First-principles data

| Compound | Symmetry | Case | lab value | Method | Remark | Result |
|---|---|---|---|---|---|---|
| Lu8O11 | P1 | (113) surface | - | r²SCAN | may be polar | surface energy 1.11 J/m2 |
| AgHf8C4Br8 | P-3m1 | - | - | GGA-PBEsol | - | computed band gap 0.00 eV |
| Sc₂WB₃ | Cmcm | - | - | r²SCAN | - | bulk modulus 188 GPa |
| TlPbY₁₅Ni₁₅O₅₆ | C2 | - | - | r2SCAN+U | - | volume 10.9 Å³/atom |
| ZnBe₃Se₄(100) surface | Pmn2₁ | - | - | r2SCAN+rVV10 | - | surface energy 0.60 J/m2 |
| WIr₂ | Pnma | - | - | r²SCAN | - | density 21.50 g/cm³; energy above competing phases -22 meV/atom; cohesive energy 7.77 eV/atom; states at Fermi level 0.25 per eV per atom |
| Sc₂Mg₃Sn₃ | P6₃/mcm | - | - | r²SCAN | - | bulk modulus 55 GPa |
| tetragonal lithium manganese dioxide | I4₁/amd | - | LiMnO2 (Pmmn): ordered moment = 3.69 μB (for Mn, at 11 K, by neutron diffraction, on a powder) | r2SCANh | - | largest atomic moment 3.26 μB; magnetisation 0.00 T; lead of parallel spins over the best other order -65 meV per magnetic atom |
| PtTi4Te8 | P3m1 | - | - | r²SCAN | - | net magnetic moment 0.00 μB/atom |
| PrNbRu₂ | P4/mmm | - | - | r²SCAN | - | shear modulus 48.3 GPa; Young's modulus 131 GPa |
| Mn4GeAs | P4mm | - | - | r²SCAN | - | volume 15.6 Å³/atom |
| Na₃BiO₄ | P2/c | - | band gap = 2.61 eV (monoclinic, powder) | HSE | - | computed least direct gap 2.76 eV; computed band gap with spin-orbit coupling 2.65 eV |
| RbGaTe₂ | C2/c | - | - | r2SCAN+rVV10 | - | shear modulus 8 GPa; Young's modulus 20 GPa |
| RbBaZrNbO₆ | P4/nmm | - | - | r²SCAN | - | shear modulus 102 GPa; Young's modulus 252 GPa |
| K₇Zn₄InSe₈(101) surface | Pm | - | - | r²SCAN | - | surface energy 0.26 J/m2 |
| BiTeI | P3m1 | (10-13) surface | - | r2SCAN+D4 | - | surface energy 0.29 J/m2 |